Simulation summary

When tetragonal Ti2ZrHfO8 in P422 is calculated with MACE-MPA-0 (machine-learned potential), the volume is 11 Å^3/atom.
When wurtzite AlP in P63mc is calculated with mBJ, the calculated direct gap E_g,dir is 3.129 eV. In experiments on AlP (F-43m), the smallest direct gap is 3.56 eV (300 K).
When orthorhombic AlGa2AsSb2 in Imm2 is calculated with SevenNet-0 (machine-learned potential), the volume is 28 Å^3/atom.
When trigonal GeSi5 in P3m1 (+2% equibiaxial strain in (0001)) is calculated with GFN1-xTB (tight binding), the m_h* (harmonic average over directions) is 0.346 mₑ, the E_strain is 9.437 meV atom⁻¹ and the average in-plane stress (σ_xx + σ_yy)/2 (tensile > 0) is 3.234 GPa.
We ran revPBE on trigonal GaBP2 in P3m1 and found that its volume is 17 Å^3/atom.
We ran PBE+D3(BJ) on monoclinic Al3GaAs3Sb in Cm (+3% shear deformation between [001] and [010]) (remark: doubtful) and found that its electron effective mass m* is 0.30 mₑ.
When orthorhombic WTa2Si6 in C222 is calculated with MACE-MPA-0 (machine-learned potential), the bulk elastic modulus is 277 GPa.
When CO2 in P6222 is calculated with MS2 (remark: doubtful: it includes the strain energy of another functional's geometry), the formation energy per atom is -0.6 eV/atom.
When orthorhombic ordered HfSi0.5Ge0.5 in Pmmm is calculated with LDA (remark: doubtful), the Fermi velocity averaged over the Fermi surface is 4.620 10⁵ m/s.
When rhombohedral Sb2Te3 in R-3m (-3% equibiaxial strain in (0001)) is calculated with HSE06, the calculated band gap E_g is 0.0 eV. Measurements on unstrained Sb2Te3 (tetradymite, R-3m) find a band gap of 0.3 eV (298 K).
When monoclinic Ta5HfC6 in C2/m (+2.25% shear deformation between [010] and [001]) is calculated with SevenNet-0 (machine-learned potential), the E_strain is 2.371 meV atom⁻¹ and the shear stress is 2.950 GPa.
When wurtzite BP in P63mc is calculated with PET-OMAD-S (machine-learned potential), the volume is 12 Å^3/atom. Measurements on BP (F-43m) find a volume of 11.77 Å³/atom (diffraction).
We ran PBE+D3(BJ) on trigonal ordered WSe0.5Te1.5 in P-3m1 (at 2 gigapascals) and found that its relative change in volume ΔV/V_0 is -3.492 %.
When tetragonal ordered Mg0.5Zn0.5O in P4/mmm (+2% [100] uniaxial strain) is calculated with LDA, the total (electronic + ionic) dielectric constant is 16.
When NiWMo2 in Cmm2 (+0.8% uniaxial strain along [100]) is calculated with GGA-PBEsol, the density of electronic states g(E) within roughly 0.2 eV on either side of the Fermi level is 0.788 states/eV per atom, the Fermi velocity averaged over the Fermi surface is 4.627 10⁵ m/s, the E_strain is 0.498 meV atom⁻¹ and the uniaxial normal stress (compression negative) is 1.528 GPa.
We ran rev-vdW-DF2 on trigonal MoTiSTe3 in P3m1 (-2.25% [0001] uniaxial strain) and found that its avg. transverse strain ε_T is 0.239 %.